When La2FeGaO6 (P21/c) is calculated with HSE06, the computed band gap is 3.7 eV.
When stannite CCdTS is calculated with HSE06, the computed band gap is 1.1 eV. Experimentally, it has a band gap of 1.4 eV (tetragonal).
When triclinic thallium silver gallium oxide TlAg7Ga8O16 (P1) is calculated with r2SCANh, the computed band gap is 2.0 eV.
When orthorhombic Ba-Ag-Zn compound Ba2AgZn3 (Fmmm) is calculated with r2SCAN, the computed band gap is 0.0 eV.
When tetragonal magnesium zinc sulfide Mg3ZnS4 (I-42m) is calculated with HSE06, the computed band gap is 4.2 eV.
When 1T-Nb2CS2 is calculated with vdW-DF3-opt2, the computed band gap is 0.0 eV. In the lab, Nb2CS2 (MXene) shows a band gap of 0 eV (a metal, no gap).
When triclinic AgC6N5H4 (P-1) is calculated with HSE06, the computed band gap is 4.0 eV.
We ran HSE06 on rhombohedral scandium neptunium oxide Sc6NpO12 (R-3) and found that its computed band gap is 4.0 eV.
When orthorhombic rubidium palladium selenide Rb2PdSe2 (Immm) is calculated with HSE06, the computed band gap is 1.8 eV.
We ran DD-r2SCANH with spin-orbit coupling on cubic Zr-Pd-Sn compound ZrPdSn (F-43m) and found that its computed band gap is 0.7 eV.
When triclinic Sn5O2(PO4)2 (P-1) is calculated with HSE06, the computed band gap is 3.5 eV.
We ran DD-r2SCANH with spin-orbit coupling on orthorhombic rubidium copper tantalum telluride RbCu2TaTe4 (Ama2) and found that its computed band gap is 2.0 eV.
We ran HSE06 on triclinic platinum tin ruthenium sulfide Pt7Sn8RuS8 (P1) and found that its computed band gap is 0.5 eV.
When Ti4SnN3 (P63/mmc) is calculated with r2SCAN, the computed band gap is 0.0 eV.
We ran HSE06 on tetragonal Zn2SnGeP4 (I-4) and found that its computed band gap is 1.9 eV.
When InAlP2 (P-4m2) (start: r²SCAN) is calculated with GW (G₀W₀@r2SCAN), the computed band gap is 2.5 eV. In the lab, In0.5Al0.5P (zincblende random alloy, F-43m) shows a smallest direct gap of 2.6 eV (film, low-temperature optical absorption).
When monoclinic calcium platinum nitride Ca2PtN2 (C2/m) is calculated with HSE06, the computed band gap is 1.7 eV.
We ran r2SCANh on cubic perovskite strontium germanate and found that its computed band gap is 2.0 eV. Experiment gives it a band gap of 2.8 eV (cubic perovskite).
We ran HSE06 on tetragonal magnesium beryllium tin phosphide MgBeSn2P4 (I-4) and found that its computed band gap is 1.9 eV.
When hexagonal Th-Ni-Zn compound ThNi2Zn3 (P6/mmm) is calculated with r2SCAN, the computed band gap is 0.0 eV.
When Na2CO3 (P63/mmc) is calculated with HSE06, the computed band gap is 5.2 eV.
We ran r2SCAN on orthorhombic lithium nickel copper nitride Li5Ni2CuN3 (Amm2) and found that its computed band gap is 0.0 eV.
We ran HSE06 on tetragonal zinc beryllium telluride ZnBeTe2 (P-4m2) and found that its computed band gap is 2.5 eV.
When monoclinic Zn16Ti7SiO32 (C2/m) is calculated with r2SCANh, the computed band gap is 2.9 eV.
We ran PBEsol on tetragonal La3Ni4P4O2 (I4/mmm) and found that its computed band gap is 0.0 eV. In the lab, it shows a band gap of 0 eV (a metal, no gap).
When monoclinic strontium magnesium fluoride (SrMgF4) (P21) is calculated with r2SCAN, the computed band gap is 7.7 eV.
When triclinic scandium hafnium molybdenum oxide Sc7HfMo12O48 (P1) is calculated with r2SCAN, the computed band gap is 0.0 eV.
We ran r2SCAN on triclinic gold tungsten nitride AuW23N48 (P1) and found that its computed band gap is 0.0 eV.
When cubic Mg6GeO8 (Fm-3m) is calculated with HSE06, the computed band gap is 6.2 eV.
When RaAg2GeS4 (I-42m) is calculated with HSE06, the computed band gap is 1.7 eV.
We ran HSE06 on hexagonal K3Ta3O6(BO3)2 (P-62m) and found that its computed band gap is 4.2 eV. Experimentally, it has a band gap of 4.0 eV (tungsten bronze).
We ran HSE06 on NaV3O8 (P21/m) and found that its computed band gap is 3.0 eV.